First-principles data

Sc4Pd4Pt5 (I4/m) by DFT (r2SCAN) => average atomic basin volume of scandium from Bader analysis 9.7 Å³, average atomic basin volume of palladium from Bader analysis 18.0 Å³, average atomic basin volume of platinum from Bader analysis 20.3 Å³
CsSb2Br7 (P-1) by r²SCAN+rVV10 => average volume per atom 35.2 Å^3/atom
Mg2Ir2B (Cmmm) by DFT (r2SCAN) => small-sphere absorption in water over the 400–700 nm range 19 μm²/μm³, small-sphere absorption in water over the 700–1350 nm range 7.9 μm²/μm³
TiNi2Ru (P4/mmm) by DFT (r2SCAN) => small-sphere absorption in water over the 400–700 nm range 7.8 μm²/μm³, small-sphere absorption in water over the 700–1350 nm range 2.7 μm²/μm³
YbMnGe (Pnma) by DFT (r2SCAN) => calculated band gap in the presence of spin-orbit coupling 0.00 eV
Ga3Te3I (Pnma) by r²SCAN+rVV10 shifted to the HSE06 gap => refractive index n_a at 589 nm 3.09, b-axis refractive index at 589 nm 3.15, RI at 589 nm (along c) 3.05
PdSnSb (P21/c) by DFT (r2SCAN) => C44 66.6 GPa, C55 58.6 GPa, C66 17.3 GPa, C15 3.9 GPa, C25 -1.0 GPa, C35 -2.6 GPa
BaCa2PtO5 (Immm) by DFT (r2SCAN) => C11 331 GPa, C12 34.6 GPa, C13 64.6 GPa, C22 237 GPa, C23 81.7 GPa, C33 248 GPa
Cu2MgF6 (Pnnm) by DFT (r2SCAN) => energy above the hull (EAH) 51 meV/atom, cohesive energy of the solid 4.09 eV atom⁻¹, D_calc 4.13 g/cm³
LaYScTe3 (P21/m) by r²SCAN+rVV10 => d_NN(Sc–Te) 2.89 Å, d_NN(Y–Te) 3.07 Å, d_NN(La–Te) 3.26 Å
Ca3Ga4Ge4 (Immm) by DFT (r2SCAN) => lightness (L*) 83, a* coordinate in CIELAB color space 0.00, CIELAB b* (+ yellow, − blue) 3, chroma (C*_ab) 3
Li4PuO4 (C2/m) by r²SCAN+U => net spin moment 0.00 Bohr magnetons per atom
CsCm(SeO4)2 (P-3) by DFT (r2SCAN) => in-plane (ab) electron effective mass 0.67 m_0, electron effective mass along c 0.70 m_0
Ac3CrN5 (I4/mcm) by DFT (r2SCAN) => E(VB) − E(VB−1) 0.00 eV
ZrRhPdAl (I-4m2) by DFT (r2SCAN) => zirconium 4d occupation number per atom 3.0, zirconium 4d band centre (filled states only, Fermi level at zero) -3.12 eV, rhodium 4d occupation number per atom 8.3, rhodium 4d band centre (filled states only, Fermi level at zero) -3.01 eV, palladium 4d occupation number per atom 9.2, palladium 4d band centre (filled states only, Fermi level at zero) -4.16 eV
Cu3Al (P4/mmm) by DFT (r2SCAN) => plasma frequency ω_p 8.95 eV, Fermi velocity v_F (rms) 11.4 ×10⁵ m/s, bulk resistivity × electron mean free path 7.10 ×10⁻¹⁶ Ω m², smallest principal plasma frequency 8.81 eV, maximum plasma frequency 9.02 eV, ρλ along the most favorable axis 7.01 ×10⁻¹⁶ Ω m²
Na3MnPu2Te6 (C2/m) by r²SCAN+rVV10 => D(E_F) with spin-orbit interaction 0.46 per eV per atom
KSrRu2O8 (C2/m) by hybrid DFT (HSE06) => calculated band gap in one spin channel 3.89 eV
NbAsO4 (Pna21) by DFT (r2SCAN) => abs(C_Q) for As 191 MHz, highest pure quadrupole resonance frequency of arsenic 95.9 MHz
rhombohedral CuTi2S4 by DFT (r2SCAN) => average Bader charge of Cu 0.58 e, average Bader charge of Ti 1.78 e, average Bader charge of S -1.04 e
Cu3SnBr2F6 (C2/m) by hybrid DFT (HSE06) => largest magnitude of the magnetisation integrated over one Cu-centred atomic sphere 0.84 Bohr magnetons
Ba3Ir4Ge16 (I4/mmm) by DFT (r2SCAN) (remark: metallic, and in good metals electrons carry most of the heat) => B/G ratio 3.08, longitudinal speed of sound 4.05 km/s, transverse sound velocity 1.93 km/s, mean sound velocity v_m 2.17 km/s, θ_D 234 K, κ_min 0.58 W/m·K
YTh2P3 (Immm) by DFT (r2SCAN) => EFG V_zz (Y) 1.20 ×10²¹ V/m², asymmetry parameter of the electric field gradient at Y 0.37, EFG V_zz (Th) -1.49 ×10²¹ V/m², asymmetry parameter of the electric field gradient at Th 0.61, abs(C_Q) for Th 112 MHz, highest pure quadrupole resonance frequency of thorium 31.6 MHz
Y2GaSn2 (C2/m) by DFT (r2SCAN) => ρλ product along the least favorable axis 64.0 ×10⁻¹⁶ Ω m²
ReSbOF10 (Cmmm) by r²SCAN+rVV10 => average volume per atom 14.9 Å^3/atom [measured: ReSbOF10 (P2): volume = 15.71 Å³/atom (diffraction)]
Rh2ZnAl8 (C2/m) by DFT (r2SCAN) => C11 226 GPa, C12 82.8 GPa, C13 83.2 GPa, C22 171 GPa, C23 80.2 GPa, C33 236 GPa
MgZnAl6 (Amm2) by DFT (r2SCAN) => plasma frequency ω_p 9.92 eV, Fermi velocity v_F (rms) 13.1 ×10⁵ m/s, bulk resistivity × electron mean free path 6.84 ×10⁻¹⁶ Ω m², smallest principal plasma frequency 9.66 eV, maximum plasma frequency 10.24 eV, ρλ along the most favorable axis 6.44 ×10⁻¹⁶ Ω m²
CaCo2(P2O7)2 (P1) by r²SCAN+U shifted to the HSE06 gap => calculated absorption onset relative to the band gap 0.00 eV, optical absorption edge at 10 μm⁻¹ (direct transitions only) 2.56 eV, absorption coefficient at 589 nm from direct transitions 0.00 per μm, ideal solar cell efficiency for a 0.5 μm thick absorber with direct absorption only 12.3 %
HgSnCl4 (C2/c) by r²SCAN+rVV10 => d_NN(Hg–Cl) 2.34 Å, d_NN(Sn–Cl) 2.62 Å
C9H16BF4FeN5O3 (Cc), 57Fe Mössbauer spectrum by r²SCAN+rVV10 => isomer shift at Fe nuclei relative to bcc Fe -0.24 mm/s, nuclear quadrupole splitting of Fe -0.22 mm/s, EFG V_zz (Fe) -1.24 ×10²¹ V/m², asymmetry parameter of the electric field gradient at Fe 0.66
MgZrPd6 (P4/mmm) by DFT (r2SCAN) => zirconium 4d occupation number per atom 2.8, zirconium 4d band centre (filled states only, Fermi level at zero) -2.95 eV, palladium 4d occupation number per atom 9.4, palladium 4d band centre (filled states only, Fermi level at zero) -2.71 eV
Ca4SbPO (I4mm) by DFT (r2SCAN) => valence-band hole effective mass within the ab plane 0.34 m_0, hole effective mass along c 2.0 m_0